DFT results

At the DFT-PBE level, CsCl-type SiRu shows a K0 of 253 GPa.
According to DFT-PBEsol, Al2NP in R-3m, no. 166 (+1.5% strain applied along the [1-100] axis) has an electronic density of states near the Fermi level (within about 0.2 eV) of 0.206 states/eV per atom, an average Fermi velocity of 8.154 10⁵ m/s, a total energy per atom referenced to zero strain of 0.105 meV atom⁻¹ and a uniaxial stress (tension positive) of 0.437 GPa.
At the rev-vdW-DF2 level, Ge3Ta5C5Sn3 in P3m1, no. 156 (at p = 8 GPa) shows an a of 3.251 Å, a cell length c of 29.08 Å, a mass per unit volume of 9.601 g cm⁻³, an average nearest-neighbor distance of 2.195 Å, a minimum first-shell distance around Ta of 2.019 Å and a longest Ta–neighbour distance in the first coordination sphere of 2.721 Å.
At the DFT-PBE level, PtNi3GeSi3 in Pm shows a minimum first-shell distance around Ge of 2.325 Å and a longest Ge–neighbour distance in the first coordination sphere of 2.520 Å.
In experiments on TiS3 (P21/m), the band gap is 1.3 eV. At the GW (G0W0@PBE) level, TiS3 (titanium trisulphide) in P2_1/m, no. 11 (remark: doubtful: the step to a band edge, which was taken from another method's bands, may not hold here) shows a calculated direct band gap of 0.955 eV.
At the DFT (LDA) level, LaBiAl2O6 in I-42m (-0.75% uniaxial strain along [100]) (remark: doubtful) shows a directionally averaged hole effective mass (harmonic mean) of 1.394 mₑ.
At the DFT (LDA) level, Cu in Fm-3m shows an electronic density of states near the Fermi level (within about 0.2 eV) of 0.296 states/eV per atom and an average Fermi velocity of 10.99 10⁵ m/s.
According to AM05, hexagonal Y2O2S in P-3m1 has an average volume per atom of 16.1 Å³ per atom.
At the SCAN level, rock salt tin antimonide in Fm-3m, no. 225 (-1% strain applied along the [001] axis) shows an electronic density of states near the Fermi level (within about 0.2 eV) of 0.432 states/eV per atom, an average Fermi velocity of 14.18 10⁵ m/s, a total energy per atom referenced to zero strain of 1.359 meV atom⁻¹ and a uniaxial stress (tension positive) of -1.498 GPa.
According to DFT-PBEsol, an isolated sheet of SnSSe (uniaxial ε = +2.4% along the shortest lattice translation) has an average electron effective mass of 0.34 mₑ.
According to DFT-PBEsol, the Mg-Ti compound MgTi in R-3m, no. 166 (at the lattice parameters of MgHf) (remark: without LO-TO splitting) has a top zone-centre optical mode of 207 1/cm.
According to DFT-PBEsol, Tl2BiSbTe4 in C2/m, no. 12 (remark: doubtful: the gap is so narrow that the bands may be inverted) has an average electron effective mass of 0.09 mₑ.
According to DFT-r2SCAN, ordered Si1.5Ge0.5C in P3m1, no. 156 (remark: doubtful: it includes the strain energy of another functional's geometry) has a heat of formation of 0.21 eV per atom.
According to PET-OMat-S (machine-learned potential), cubic perovskite barium titanium oxide (+2.4% biaxial (001) strain at constant perpendicular cell length) has a total energy per atom referenced to zero strain of 16.41 meV atom⁻¹ and a mean biaxial stress (tension positive) of 7.840 GPa.
According to DFT-PBEsol, In2AlPSb2 in I-4m2, no. 119 has a Debye temperature from elastic constants of 247.3 K.
At the DFT-r2SCAN level, ordered HfSn0.5Ge0.5O4 in Immm, no. 71 ((100) in-plane biaxial strain of +0.5%) shows a total energy per atom referenced to zero strain of 0.685 meV atom⁻¹ and a mean biaxial stress (tension positive) of 1.878 GPa.
According to SevenNet-l3i5 (machine-learned potential), yttrium scandium gallium nitride (YSc2GaN4) in I4/mmm, no. 139 (at the lattice parameters of YSc2InN4) has a G_VRH of 89.81 GPa, a Young's modulus (Voigt–Reuss–Hill average) of 223.4 GPa, an elastic constant C11 of 241.8 GPa, an elastic constant C12 of 82.02 GPa, an elastic constant C13 of 107.8 GPa and an elastic constant C33 of 231.3 GPa.
At the r²SCAN0 level, ordered In0.25Ga0.75Se0.25S0.75 in P3m1, no. 156 (-2% strain applied along the [0001] axis) shows a calculated direct band gap of 2.851 eV.
In experiments on ZrO2 (P21/c), the volume is 11.70 Å³/atom (diffraction). According to DFT-PBEsol, ZrO2 in Pbcn has an average volume per atom of 12.2 Å³ per atom.
At the WC level, titanium chromium carbide (TiCrC) in R3m, no. 160 shows a heat of formation of -0.40 eV per atom.
According to PBE+D3(BJ), hafnium vanadium sulfide (HfVS4) in P-6m2, no. 187 (+1.6% biaxial (0001) strain at constant perpendicular cell length) (remark: doubtful) has a total energy per atom referenced to zero strain of 6.114 meV atom⁻¹.
At the PET-OMat-S (machine-learned potential) level, Pb2SSe in P-1 (P-1 order) shows an average volume per atom of 28.5 Å³ per atom.
According to DFT-PBE, lanthanum iron silicide (LaFe3Si2) in P6/mmm, no. 191 (remark: not the ground state; doubtful) has a cell length c of 3.647 Å and a ⟨dNN⟩ (Fe site, 4-fold coordination) of 2.385 Å.
At the DFT-PBE level, niobium tungsten oxide (NbWO5) in I4mm, no. 107 shows an a of 5.282 Å, a cell length c of 9.379 Å, a mass per unit volume of 4.528 g cm⁻³ and an average nearest-neighbor distance of 1.886 Å.